Calculated properties

r²SCAN+D3(BJ) gives SbNS2F6 [C2/m] (at 1 GPa) a volume of 15.3 Å³/atom.
r²SCAN gives orthorhombic La2O3 [Pnma] (biaxially strained by -0.5% in the (100) plane) a volume of 15.7 Å³/atom. When unstrained La2O3 (Ia-3) is measured, the volume is 18.62 Å³/atom (diffraction).
PBEsol predicts that In4AlAs2Sb3 [Imm2] has a volume of 30.8 Å³/atom.
HSE06 gives orthorhombic BaSr2Hg4 [Immm] a volume of 33.9 Å³/atom.
PET-OMAD-S (machine-learned potential) gives monoclinic In2B2PAs3 [Cm] (biaxially strained by -1.5% in the (010) plane) a volume of 19.1 Å³/atom.
r²SCAN predicts that HfGeO4 [P-4m2] has a volume of 10.5 Å³/atom. Measurements on HfGeO4 (I41/a) find a volume of 10.34 Å³/atom (diffraction).
HSE06 gives monoclinic Ta4Rh4As3P [Pm] a volume of 14.9 Å³/atom.
PBEsol gives orthorhombic Mn2Zn5Ga [Pbam] a volume of 13.1 Å³/atom.
PET-MAD-S 1.6 (machine-learned potential) predicts that monoclinic Ag2ZnSiS2Te2 [C2] has a volume of 24.8 Å³/atom.
PET-MAD-S 1.6 (machine-learned potential) gives cubic Ba6SnO8 [Fm-3m] (biaxially strained by -1.5% in the (001) plane) a volume of 20.4 Å³/atom.
LDA gives cubic Mg3ZnS4 [P-43m] a volume of 21.1 Å³/atom.
SevenNet-l3i5+D3(BJ) (machine-learned potential) gives hexagonal Xe [P63/mmc] a volume of 62.4 Å³/atom.